Calculated properties

DFT (PBEsol) run on MnP-type PtGe (Pnma) finished: V/N = 16.2 Å³/atom [measured: volume 16.14 Å³/atom (diffraction)]
DFT (PBE) run on ZrWN2(11-20) surface (P-6m2, No. 187), 3.7 Å thick film finished: surface energy = 1.26 J m-2
HSE06 hybrid DFT run on In2PSb, (11-20)-cut slab, t_film ≈ 9 Å, surface ∥ parent {110}_cubic, outermost Sb → Bi finished: conduction band minimum below the vacuum level = 3.58 eV
r²SCAN+D4 run on SrHF (F-43m) finished: max. Γ phonon freq. (computed cell) = 947.9 1/cm, enthalpy of mixing ΔH_mix from the Fm-3m end members SrF2 and SrH2 = 11.74 meV/atom
PET-OMAD-S (machine-learned potential) run on Li2Cu2SeTe (P4mm, No. 99), Br_Te, 1 out of 4 finished: substitution energy = -0.01 eV
WC run on HfTa2C3 (P-3m1, No. 164) (remark: doubtful: it includes the strain energy of another functional's geometry) finished: formation enthalpy = -0.88 eV per atom
HSE06 hybrid DFT run on chalcopyrite CuInTe2(110) surface, 4.4 Å thick film finished: computed band gap = 1.72 eV [measured: bulk CuInTe2 (I-42d): band gap 1.06 eV]
DFT (PBE) run on Si2GeSn (P3m1, No. 156) finished: V/N = 24.9 Å³/atom
PBE+D3(BJ) run on hexagonal GaTe (P63/mmc), sheet, 1 layer finished: avg. NN distance r_NN = 2.565 Å, height difference Δz between the highest and lowest atoms = 5.022 Å, length of lattice vector a = 4.073 Å
DFT (PBEsol) run on PdNi3 (Pmmm, No. 47) finished: lowest q = 0 optical phonon frequency ν_opt (minus sign if imaginary) = 125.4 1/cm
RPBE+D3 run on MgCdSTe(11-20) surface (R3m, No. 160), 4.3 Å thick film finished: conduction band minimum below the vacuum level = 3.24 eV
WC run on Cd2HgSTe2 (Imm2) (remark: doubtful: it includes the strain energy of another functional's geometry) finished: formation enthalpy = -0.30 eV per atom
DFT (PBE) run on α-Zn3V2O8, Al_Zn (site 1 of 2), 1 out of 6 finished: total spin moment per cell = 1 μ_B, largest atomic spin magnetic moment = 0.260 μ_B
DFT (PBEsol) run on CuNiSeTe(11-20) surface (R3m, No. 160), 5.5 Å thick film finished: surface energy = 0.74 J m-2
DFT (PBE) run on HfTaNbTiO8 (Cmm2, No. 35) finished: electronic DOS in a window of about ±0.4 eV centered on the Fermi energy = 0.420 states/eV per atom, spin polarization P close to the Fermi level = 61.71 %, largest atomic spin magnetic moment = 0.585 μ_B, enthalpy of mixing ΔH_mix from the Cmm2 end members HfNb2TiO8 and HfTa2TiO8 = -2.062 meV/atom
MACE-MPA-0 (machine-learned potential) run on Ni3In2Sb2 (Cm, No. 8) finished: compression modulus = 88 GPa
DFT-LDA run on ilmenite-type LiAsO3(11-20) surface, 4.8 Å thick film (remark: doubtful) finished: computed E_g^dir = 3.407 eV
PET-OMat-S (machine-learned potential) run on YPtCd (I4mm), neutral C interstitial, 27-atom cell, from the pure elements finished: formation energy = 2.05 eV
DFT (PBEsol) run on TiNbC(11-20) surface (P3m1, No. 156), 7.7 Å thick film finished: work function φ = 3.35 eV
PET-OMat-S+D3(BJ) (machine-learned potential) run on BiSbS2I2 (Pmc21, No. 26), Ge_Bi, 1 out of 4 finished: substitution energy = 0.64 eV
r2SCAN meta-GGA run on SnSiO4 (Pc, No. 7), neutral O_i, vs. pure elements, 24 atoms/cell finished: formation energy = 1.43 eV
DFT (PBEsol) run on La3YO6(11-20) surface (P3m1, No. 156), 3.8 Å thick film finished: surface energy = 0.96 J m-2
SevenNet-0 (machine-learned potential) run on BeCdSi2P4 (I-4, No. 82), neutral v_Cd, vs. pure elements, 32 atoms/cell finished: formation energy = 1.67 eV
revPBE+D3(BJ) run on Cd2Al5 (I4/mmm, No. 139), Ag_Cd, 1 out of 10 (remark: doubtful: it includes the strain energy of another functional's geometry) finished: substitution energy = -0.34 eV
DFT (PBE) run on Cd2SiO4 (Imma, No. 74) finished: computed band gap = 0.58 eV
DFT (PBEsol) run on Ag2ZnSiO4 (Pc) finished: V/N = 12.8 Å³/atom [measured: volume 12.98 Å³/atom (diffraction)]
rev-vdW-DF2 run on GeBiSbTe4 (Pm, No. 6), two-dimensional structure, 1-layer (remark: doubtful) finished: cleaving energy = 0.38 J m-2
HSE06@PBE run on BaPbSn2O6 (Amm2), neutral Pb-on-Sn antisite, 30-atom cell finished: computed largest spacing between adjacent energy levels near the Fermi level = 1.785 eV, computed E_LUMO − E_HOMO = 1.785 eV
DFT-LDA run on PtTe (R-3m, No. 166), two-dimensional structure, 2-layer finished: electronic DOS in a window of about ±0.2 eV centered on the Fermi energy = 0.474 states/eV per atom
DFT (PBE) run on α-CuInSe2(110) surface, 10.2 Å thick film finished: conduction band minimum below the vacuum level = 4.40 eV [measured: CuInSe2 (I-42d): electron affinity 4.6 eV]
GLLB-SC run on CaC2-II (C2/c), (010) surface, 4.1 Å film finished: computed band gap = 6.25 eV
optB88-vdW run on Hf3Co2Si3 (Cmcm, No. 63) finished: electronic DOS in a window of about ±0.4 eV centered on the Fermi energy = 0.718 states/eV per atom